First-principles data

Compound & Space group & Case & experimental value & Method & Remark & Result \\
\hline
monoclinic Sn2GePb & C2/m, No. 12 & - & - & r²SCAN & - & average DOS within approximately ±0.4 eV of the Fermi level 0.150 states/eV per atom \\
hexagonal Hf4GaGeC2 & P-6m2, No. 187 & Y at the Hf position (site 2 of 2), 1 in every 16 substituted & - & GGA-PBEsol & - & average DOS within approximately ±0.4 eV of the Fermi level 0.316 states/eV per atom \\
Ca4Pt3Ag & R-3m & (10-10) surface, 4.3 Å film & - & HSE & - & E_vac − E_F 2.7 eV \\
Ca2Ni3As4 & P4mm & - & - & r²SCAN & - & average DOS within approximately ±0.4 eV of the Fermi level 0.521 states/eV per atom \\
HfNbCSn & - & (10-10) thin film, t ≈ 8 Å, outermost Sn atoms replaced with Al & - & DFT-LDA & - & average DOS within approximately ±0.2 eV of the Fermi level 0.788 states/eV per atom \\
monoclinic Al3Ga5As7Sb & Pm, No. 6 & - & - & r²SCAN & - & CBM effective mass 0.07 m_e \\
eta-AuSn4 & Ccce, No. 68 & - & AuSn4 (Aea2): formation enthalpy = -39.5 kJ/mol (by solution calorimetry) & SCAN & doubtful: it includes the strain energy of another functional's geometry & E_form -0.1 eV atom⁻¹ \\
rhombohedral Ba3La2Y2O9 & R3, No. 146 & - & - & r²SCAN & - & CBM effective mass 0.57 m_e \\
Sc3C & R-3m & (11-20) surface, 9.8 Å film & - & GGA-PBEsol & - & E_vac − E_F 3.1 eV \\
monoclinic HfTi2N3 & C2/m, No. 12 & - & - & r²SCAN & - & computed energy gap 0.0 eV \\
Co2HfCSi & Cmcm & neutral C interstitial, 30-atom cell & - & r²SCAN & - & average DOS within approximately ±0.4 eV of the Fermi level 0.619 states/eV per atom \\
monoclinic Ta3WN4 & C2, No. 5 & - & - & r²SCAN & - & average DOS within approximately ±0.4 eV of the Fermi level 0.331 states/eV per atom; formation energy referenced to the I41md phases of WN and TaN 7.722 meV atom⁻¹ \\
TmIr2 & Fd-3m & neutral Tm vacancy, 24-atom cell & - & GGA-PBEsol & - & mean outward displacement of first-shell atoms from the defect site -0.021 Å; greatest distance moved by any host atom 0.243 Å \\
monoclinic ZnN2H4Te & P21, No. 4 & neutral H monovacancy (site 1 of 4), 32-atom supercell & - & DSH & - & computed largest energy gap near the Fermi level 3.215 eV; computed highest occupied to lowest unoccupied eigenvalue gap 3.215 eV; M_tot per cell 1 Bohr magnetons \\
monoclinic Ge6TeSe5 & Cm, No. 8 & - & - & LAK & - & computed minimum vertical band gap 0.835 eV \\
tetragonal SrTiO3 & I4/mcm, No. 140 & N at the O position (6-fold site), 1 in every 24 substituted & - & SevenNet-0 (machine-learned potential) & - & substitution energy 4.6 eV \\
stannite Cu2FeSnS4 & - & - & - & PBEsol+DMFT & not the ground state & largest persistent d-electron local moment in the paramagnet 3.785 Bohr magnetons; largest equal-time local magnetic moment of any d shell 3.836 Bohr magnetons \\
tetragonal Ir4Co (110) & I4/m, No. 87 & film 4.2 angstroms in thickness & - & PBEsol+DMFT & - & largest persistent d-electron local moment in the paramagnet 0.645 Bohr magnetons; largest equal-time local magnetic moment of any d shell 1.601 Bohr magnetons; quasiparticle mass renormalization 1.279 \\
monoclinic Ga2AlInTe2S2 & Cm, No. 8 & - & - & rev-vdW-DF2 & - & hole conductivity effective mass (directional harmonic mean) 0.407 m_e \\
tetragonal BaMgBiH & P4/nmm, No. 129 & - & - & MACE-MPA-0 (machine-learned potential) & - & cell volume per atom 27 Å³ per atom \\
Hf3ZrN3 & R3m & (11-20) surface, 4.8 Å film & - & HSE & doubtful: it includes the strain energy of another functional's geometry & E_surf 2.5 J/m^2 \\
tetragonal Ti4NbCN4 (110) & I4/mmm, No. 139 & film 8.5 angstroms in thickness & - & r²SCAN & - & average DOS within approximately ±0.2 eV of the Fermi level 0.428 states/eV per atom \\
rhombohedral IrNi2AgO6 & R3, No. 146 & Co at the Ni position (3-fold site), with 25% cobalt & - & vdW-DF2 & - & average DOS within approximately ±0.4 eV of the Fermi level 0.745 states/eV per atom; DOS spin polarization near E_F -1.49 %; M_tot per cell 4.25 Bohr magnetons; max. atomic spin moment m_s 1.209 Bohr magnetons \\
hexagonal LiNbO2 & P63/mmc, No. 194 & W at the Li position, 1 in every 8 substituted & - & r²SCAN+D3(BJ)-ATM & - & M_tot per cell 1 Bohr magnetons; max. atomic spin moment m_s 0.760 Bohr magnetons \\
LuScS2Br2 & - & neutral Lu vacancy in a sheet, 36-atom cell & - & HISS & doubtful & E_vac − E_VBM 7.6 eV \\
rhombohedral CsHSe (11-20) & R3m, No. 160 & film 11.2 angstroms in thickness & - & HSE & doubtful: it includes the strain energy of another functional's geometry & E_surf 0.2 J/m^2 \\
MgCu2SiSe3Te & Cm & - & - & r²SCAN+SOC & - & CBM effective mass 0.16 m_e \\
rhombohedral Ta3W3Mo (11-20) & R3m, No. 160 & film 11.3 angstroms in thickness & - & HSE & - & computed energy gap 0.0 eV \\
orthorhombic Sc3Cu & Immm, No. 71 & - & - & rVV10 & doubtful: it includes the strain energy of another functional's geometry & E_form -0.1 eV atom⁻¹ \\
orthorhombic BaPtIn2 (110) & Cmcm, No. 63 & film 8.4 angstroms in thickness & - & HSE & doubtful & E_vac − E_F 3.4 eV \\
La2SeSTe4 & Amm2 & - & - & optB88-vdW & doubtful: it includes the strain energy of another functional's geometry & E_form -1.3 eV atom⁻¹ \\
MgZnO2 & Pmma & (100) surface, 10.6 Å film & - & HSE & - & E_vac − E_VBM 6.1 eV \\